Simulation summary

At the HSE level, rock-salt neptunium arsenide shows a calculated E_g of 0.00 eV. According to PET-OMat-S (machine-learned potential), monoclinic yttrium disulfide (YS₂) in P2₁/c has a heat of formation of -1.74 eV atom⁻¹. According to GGA-PBEsol, rhombohedral Ba₂TlSbO₆ in R-3 (remark: doubtful: the cell is unstable against strain in DFT) has an elastic modulus C11 of 152.9 GPa, an elastic modulus C12 of 139.1 GPa, an elastic modulus C13 of 82.59 GPa, an elastic modulus C33 of 199.0 GPa and an elastic modulus C44 of 20.78 GPa. According to HSE, Pb3SnCd2S6 in P-3m1 has a calculated E_g^dir of 0.960 eV. Experimentally, ZnV2O6 (C2/m) has a band gap of 2.09 eV (powder, diffuse reflectance). According to GGA-PBEsol, brannerite-type zinc metavanadate has a calculated E_g of 2.13 eV. At the PBEsol+DMFT level, tetragonal chromium(II) oxide (CrO) in P4₂/mmc (-1.6% (001) biaxial strain) shows a largest paramagnetic-state d-shell local moment at long times of 3.714 μB and an instantaneous d-shell moment (maximum over sites) of 3.805 μB. At the GLLB-SC level, monoclinic Ca₂Si₃O₈ in C2/m shows a calculated E_g^dir of 8.519 eV. According to SevenNet-0 (machine-learned potential), Ge3SeSTe in C2/c has a softest optical mode frequency at q = 0 (negative if unstable) of -124.2 cm^-1. According to MACE-MPA-0 (machine-learned potential), V2Cr2C3 in C2/m (+1.5% biaxial strain in the (001) plane) has an E(ε) − E(0) of 7.039 meV per atom and an avg. in-plane stress (+ = tension) of 7.705 GPa. At the GGA-PBEsol level, triclinic Sn₄SbAs₂ in P1 shows a heat of formation of 0.02 eV atom⁻¹. At the MACE-MPA-0 (machine-learned potential) level, Mg3Zn4S5Se2 in R3m shows a heat of formation of -0.99 eV atom⁻¹. According to HSE06+D3, In2TeSe in P-6m2 (P-6m2 order with 0% unlike pairs) has an atomic volume of 33.1 Å³ per atom. According to r²SCAN, monoclinic Sc₄PAsBi₂ in P2/m has a mean density of states in a window of roughly ±0.2 eV centred on E_F of 0.211 states/eV per atom. According to SCAN, rhombohedral KLiHgAs in R3m has a calculated E_g of 0.00 eV. According to GGA-PBEsol, orthorhombic lead hafnate (PbHfO₃) in Ima2 has an average electron effective mass of 0.44 m_e. According to r2SCAN+rVV10, Ta5WCo4 in P4/mmm (remark: doubtful: a missing or small moment may come from starting with too little spin, or none) has a mean density of states in a window of roughly ±0.2 eV centred on E_F of 1.047 states/eV per atom. According to HSE, monoclinic Ti₂W₃Ni in C2 (at p = 6 GPa) has a calculated E_g of 0.00 eV. According to r²SCAN, rhombohedral WPtNi₂Al₄ in R3m (uniaxial [11-20] strain of +0.75%) has a lattice parameter c of 20.88 Å, a mass density of 9.413 g/cc, a mean NN distance of 2.514 Å, a minimum first-shell distance around W of 2.592 Å, a largest W–ligand distance in the first coordination shell of 3.043 Å and a strain averaged over the two transverse directions of -0.265 %. According to r²SCAN, CdSc2Zr in P4/mmm (+1.5% biaxial strain in the (001) plane) has a mean density of states in a window of roughly ±0.2 eV centred on E_F of 0.936 states/eV per atom, a ⟨v_F⟩ of 2.501 10⁵ m/s and an avg. in-plane stress (+ = tension) of 1.144 GPa. According to r²SCAN, tetragonal MgCoPtIn in P4/mmm has a mean density of states in a window of roughly ±0.4 eV centred on E_F of 0.567 states/eV per atom. At the r²SCAN level, Ga2AlN2As in Imm2 shows a mean density of states in a window of roughly ±0.2 eV centred on E_F of 0.073 states/eV per atom. According to DFT-LDA, VSn3Se8 in P2/m has a mean density of states in a window of roughly ±0.4 eV centred on E_F of 0.478 states/eV per atom, a spin polarisation near the Fermi level of 27.06 % and a largest local magnetic moment (spin contribution) of 0.742 μB. According to r²SCAN, trigonal CaYZn₂Ga₂ in P-3m1 ((0001) biaxial strain, ε_∥ = +2%, ε_⊥ = 0) has a mean density of states in a window of roughly ±0.2 eV centred on E_F of 0.368 states/eV per atom, an E(ε) − E(0) of 8.219 meV per atom and an avg. in-plane stress (+ = tension) of 3.141 GPa. At the PBEsol+SOC level, Mn3Pt5 in P4/mmm (remark: not the ground state) shows a magnetic moment of 1.56 μB per atom.